compound  space group  case  measured  method  remark  result
zinc monoselenide  P63/mmc  -  ZnSe (F-43m): volume 22.55 Å³/atom (diffraction)  r2SCAN+D3(BJ)  -  mean atomic volume 18.6 Å3/atom
zinc-blende ZnS  -  +6.75% shear strain between [001] and [110]  unstrained ZnS (cubic, F-43m): hole mobility 0.001 m²/(V s) (298 K); unstrained ZnS (sphalerite, F-43m): electron mobility 180 cm²/(V s) (298 K)  PBEsol on HSE06 bands+SOC  -  isotropic average of the electron mobility at T = 300 K 445.3 cm²/(V s); 300 K hole mobility μp, avg. over crystal directions 76.33 cm²/(V s)
LiMgAs  F-43m  at 10 GPa  -  LDA+SOC  -  me* 0.28 m_e
NiCuGa  P3m1  on the lattice of NiCuAl  -  PBEsol  -  electron-phonon resistivity at 300 K 8.7 μΩ-cm
AlB2-type tantalum diboride  -  -1.2% uniaxial strain along [11-20]  unstrained TaB2 (P6/mmm): volume 8.98 Å³/atom (diffraction)  PBEsol  -  mean atomic volume 9.0 Å3/atom
B1 lithium bromide  -  at 10 GPa  LiBr (Fm-3m): highest zone-centre phonon 170 cm⁻¹ (film, far-infrared transmission)  PET-OMAD-S (machine-learned potential)  without LO-TO splitting  highest Γ-point phonon frequency 298 cm-1
ZrIn  P4/nmm  -  -  LDA  -  formation energy from the elements -0.18 eV per atom
B2 YAu  Pm-3m  -  volume 22.54 Å³/atom (diffraction)  PBE  -  mean atomic volume 23.4 Å3/atom
Cu2RhPt  P4mm  -  -  r²SCAN  -  θD from elastic constants 338.8 K
Na2Te  Fm-3m  -2.4% biaxial strain in the (001) plane, other dimensions held  -  PBE0@PBE  -  computed Eg^dir 3.664 eV
hcp rhenium  -  -  volume 14.71 Å³/atom (diffraction)  PET-OMAD-S (machine-learned potential)  -  mean atomic volume 14.6 Å3/atom
ordered Ge0.25Si0.75  P3m1  -  -  GFN1-xTB (tight binding)  -  mean atomic volume 22.6 Å3/atom
ordered CdS0.5Te0.5  P-4m2  -  -  PBEsol  -  me* 0.06 m_e
common salt  -  at 8 GPa  NaCl (Fm-3m) at ambient pressure: band gap 8.6 eV (298 K)  GW (G0W0 from PBEsol)  -  computed Eg^dir 8.869 eV
NbWMo2  Fm-3m  -  -  PBE  -  frequency of the lowest Γ-point optical mode (negative values denote imaginary frequencies) 181.7 cm-1
KInSe2  I4/mcm  -  -  SCAN  -  me* 0.25 m_e